First-principles data

β-F2Pb; r2SCANh; average volume per atom: 17.2 Å3/atom; vs measured: volume = 18.02 Å³/atom (diffraction)
CrCs3Te3 (P63/mcm); r²SCAN; average volume per atom: 47.0 Å3/atom
CuLuSrTe3 (Cmcm); r2SCAN+rVV10; average volume per atom: 28.6 Å3/atom
HgFePt2O6 (Cmmm); r2SCAN+U; average volume per atom: 12.0 Å3/atom
CsCuMnF6 (C2/c); r2SCAN+U; average volume per atom: 15.6 Å3/atom
IrAsTe (Pca21); r2SCAN+rVV10; average volume per atom: 19.7 Å3/atom
ClGe2I4In (Fmm2); r2SCAN+rVV10; average volume per atom: 34.4 Å3/atom
O6SrV2 (I4/mmm); r2SCAN+rVV10; average volume per atom: 12.8 Å3/atom; vs measured: O6SrV2 (Pnma): volume = 12.49 Å³/atom (diffraction)
BCl2Hf2 (P-3m1); HSE06+D3; average volume per atom: 18.0 Å3/atom
B2Sc (I41/amd), nonmagnetic calculation; r²SCAN; average volume per atom: 10.0 Å3/atom; vs measured: B2Sc (P6/mmm): volume = 10.08 Å³/atom (diffraction)
CsO6Pb3 (C2/m); r²SCAN; average volume per atom: 22.2 Å3/atom
Li2PtGa (F-43m); GGA-PBE; average volume per atom: 14.0 Å3/atom; vs measured: volume = 13.97 Å³/atom (diffraction)
F6KTa (P2/c); r2SCAN+rVV10; average volume per atom: 15.1 Å3/atom
AsH2KO2 (Imm2); HSE; average volume per atom: 15.8 Å3/atom
As2Hg2O3 (I213); HSE06+D3; average volume per atom: 21.4 Å3/atom
F5Li2Ni (C2/m); r2SCAN+U; average volume per atom: 10.5 Å3/atom
Fe3N4Rh (I-42m); r²SCAN; average volume per atom: 9.8 Å3/atom
CuLiS (P-43m); HSE; average volume per atom: 14.6 Å3/atom
CuLa2O6Tl (R-3); r²SCAN; average volume per atom: 13.4 Å3/atom
Br4Nb (C2/m); r2SCAN+D4; average volume per atom: 29.6 Å3/atom; vs measured: volume = 28.93 Å³/atom (298 K, diffraction)
CaGe3La3Li (P-31m); r²SCAN; average volume per atom: 28.5 Å3/atom
Al2C2N4O (P63/mmc); r²SCAN; average volume per atom: 10.1 Å3/atom
Fe2Sn3Sb (Fmm2); GGA-PBE; average volume per atom: 19.4 Å3/atom
AlMoOsRe (F-43m); r²SCAN; average volume per atom: 14.5 Å3/atom